Simulation summary

vdW-DF-cx predicts that Zn2SSe (Pmn21) (+0.8% biaxial strain in the (010) plane) has a cell volume per atom of 22 Å3/atom.
PBEsol gives a sheet of CrNbS4 (remark: not the ground state) a calculated band gap of 0.0 eV.
PBEsol predicts that SnGe2Te3 (P4/mmm, no. 123) has a cell volume per atom of 28 Å3/atom.
MACE-MPA-0 (machine-learned potential) predicts that SnSi5C6 (P3m1, no. 156) has a cell volume per atom of 11 Å3/atom.
r²SCAN+rVV10 gives Cu2AsBr (R3m, no. 160) a density of electronic states g(E) within roughly 0.2 eV on either side of the Fermi level of 0.308 states/eV per atom and a Fermi-surface average of v_F of 5.569 10⁵ m/s.
MACE-MPA-0 (machine-learned potential) predicts that PbHfSr2O6 (P4/m, no. 83) has a lowest zone-centre optic mode frequency (negative when imaginary) of -44.63 cm⁻¹.
GFN1-xTB (tight binding) gives ordered Ga0.25In0.75N (Pm, no. 6) (+2% isotropic strain within the (001) plane) a strain-induced change in total energy of 5.523 meV per atom and a mean biaxial stress (tension positive) of 2.696 GPa.
SevenNet-l3i5 (machine-learned potential) gives SnPbLa2O6 (R-3, no. 148) a lowest zone-centre optic mode frequency (negative when imaginary) of 69.38 cm⁻¹.
PBEsol gives ordered Zr0.5Ti0.5O2 (I-4m2, no. 119) (biaxially strained by +2% in the (001) plane, cell otherwise fixed) a calculated band gap of 2.1 eV. Experiment gives unstrained Zr0.5Ti0.5O2 (alloy, Pbcn) a band gap of 3.65 eV (diffuse reflectance at room temperature).
WC gives PtMn3 (P63/mmc, no. 194) (+4.5% uniaxial strain parallel to [1-100]) a calculated band gap of 0.0 eV. In experiments on unstrained PtMn3 (cubic L1_2, Pm-3m), the band gap is 0 eV (metallic, no gap).
GFN1-xTB (tight binding) predicts that AlGa2InAs4 (R3m, no. 160) has a cell volume per atom of 24 Å3/atom.
PBE predicts that AlGa2In2Sb5 (Imm2, no. 44) (+3% isotropic strain within the (001) plane) (remark: doubtful) has a strain-induced change in total energy of 10.92 meV per atom.
PBE predicts that SnNbPb2O6 (P4/mmm, no. 123) (remark: without LO-TO splitting) has a highest optical phonon frequency at Γ of 606 cm⁻¹.
r2SCAN gives NbFeO3 (Cmcm, no. 63) a magnetic moment per atom of 0.6 Bohr magnetons per atom.
PBE+D3(BJ) predicts that Mo3TaS6Se2 (Pm, no. 6) has a minimum distance from S to its nearest neighbors of 2.404 angstrom and a d_max from S to its first coordination shell of 2.433 angstrom.
r2SCAN predicts that NiAl3 (R-3m) has a cell volume per atom of 14 Å3/atom.
PET-OMat-S (machine-learned potential) predicts that SnCoCuPd (Pmm2, no. 25) has a lowest zone-centre optic mode frequency (negative when imaginary) of 74.18 cm⁻¹.
r2SCAN gives a sheet of MoSeTe (remark: doubtful) a conduction band minimum below the vacuum level of 4.2 eV.
SCAN predicts that Al3PAs2 (I-4m2, no. 119) (remark: doubtful: it includes the strain energy of another functional's geometry) has a heat of formation of -0.6 eV atom⁻¹.
PET-OMat-S (machine-learned potential) predicts that AlYN2 (P4/mmm, no. 123) has a bulk elastic modulus of 176 GPa.
PBEsol predicts that HgCdMgS3 (P3m1, no. 156) has a G_VRH of 16.72 GPa, an E_VRH of 45.87 GPa, a c11 of 88.74 GPa, a c12 of 49.16 GPa and a c13 of 42.07 GPa.
PBE gives PbGe (P63mc, no. 186) a cell volume per atom of 33 Å3/atom.
r²SCAN+rVV10 predicts that SnVS2Se2 (P3m1, no. 156) (+1.6% isotropic strain within the (0001) plane) has a density of electronic states g(E) within roughly 0.2 eV on either side of the Fermi level of 0.358 states/eV per atom, a spin polarization near the Fermi level of 79.58 % and a maximum local spin moment of 1.438 μ_B.
rSCAN predicts that a sheet of cadmium bromide (keeping the CdCl2 lattice) has a calculated band gap of 3.9 eV.
PBEsol gives wurtzite mercury telluride (P63mc, no. 186) a c44 of 11.04 GPa, a ν (Hill average) of 0.359, a longitudinal sound speed in the polycrystalline material of 2.773 km/s, an isotropic aggregate V_S of 1.301 km/s and a Debye temperature from elastic constants of 133.6 K. In the lab, HgTe (F-43m) shows a Poisson's ratio of 0.344 (isotropic average of measured elastic constants) and a longitudinal speed of sound of 2.76 km/s (298 K). In the lab, HgTe (cubic, F-43m) shows a Debye temperature of 143 K.
PET-OMAD-S (machine-learned potential) gives Al2Hf5C3 (R-3m, no. 166) (pressurized to 4 GPa) a cell volume per atom of 15 Å3/atom.
PBEsol predicts that a sheet of bismuth telluroiodide (-1% equibiaxial in-plane strain) has a lowest zone-centre optic mode frequency (negative when imaginary) of 67.26 cm⁻¹.
PBE gives SnNiCuAg (F-43m, no. 216) a heat of formation of 0.1 eV atom⁻¹.
PBEsol predicts that Zn2Cd2S3Se (P3m1, no. 156) has a c13 of 45.09 GPa, a c33 of 122.5 GPa, a c44 of 16.48 GPa, a ν (Hill average) of 0.352, a longitudinal sound speed in the polycrystalline material of 4.369 km/s and an isotropic aggregate V_S of 2.088 km/s.
PBE gives FeAl3 (Pm-3m, no. 221) (-1.2% isotropic strain within the (110) plane) (remark: doubtful) a density of electronic states g(E) within roughly 0.2 eV on either side of the Fermi level of 0.732 states/eV per atom, a Fermi-surface average of v_F of 3.683 10⁵ m/s, a strain-induced change in total energy of 3.165 meV per atom and a mean biaxial stress (tension positive) of -3.144 GPa.
PBE predicts that Nb2TaHfC4 (Cmmm, no. 65) has a bulk elastic modulus of 292 GPa.
HSE06 gives YScAlN3 (Cm) (+2% uniaxial strain along [010]) a calculated band gap of 1.4 eV.